First-principles data

We ran r²SCAN on Ni$_{2}$Ge in P6$_{3}$/mmc, #194 (under 15 GPa) and found that its near-Fermi-level density of states (DOS, window half-width ≈ 0.2 eV) is 0.539 states/eV per atom.

We ran GGA-PBEsol on SnPbGe2 in Pmm2 (-1.6% biaxial strain in the (100) plane) and found that its volume per atom is 29.6 Å³/atom.

When GeSi$_{2}$C$_{2}$ in R3m, #160 (under 1.5 GPa) is calculated with rev-vdW-DF2, the cell parameter a is 2.899 angstrom, the cell length c is 52.34 angstrom, the crystal density is 3.996 g cm⁻³, the mean NN distance is 1.907 angstrom, the min. Si–1NN distance is 1.812 angstrom and the distance from Si to its farthest first-shell neighbor is 1.961 angstrom.

When fcc Ag is calculated with LDA, the near-Fermi-level density of states (DOS, window half-width ≈ 0.2 eV) is 0.256 states/eV per atom and the avg. Fermi velocity v$_{F}$ is 14.38 10⁵ m/s.

When orthorhombic tridymite (SiO2) in C2221 (+2% biaxial strain in the (001) plane) is calculated with PET-MAD-S 1.6 (machine-learned potential), the volume per atom is 15.4 Å³/atom. In experiments on unstrained SiO2 (C2221), the volume is 15.08 Å³/atom (diffraction).

When TaNb4N5 in P-6m2 (+1.2% biaxial strain in the (11-20) plane) is calculated with MACE-MPA-0 (machine-learned potential), the volume per atom is 11.1 Å³/atom.

We ran GGA-PBE on Cu$_{3}$Zn$_{3}$P$_{4}$ in P$\bar{4}$3m, #215 and found that its crystal density is 5.005 g cm⁻³, its mean NN distance is 2.379 angstrom, its cell parameter a is 5.534 angstrom and its Cu-site bond length averaged over the 4 nearest neighbours is 2.345 angstrom.

When alpha-LiH2N in I-4 (at 6 GPa) is calculated with GLLB-SC, the electron band mass is 0.60 m_e.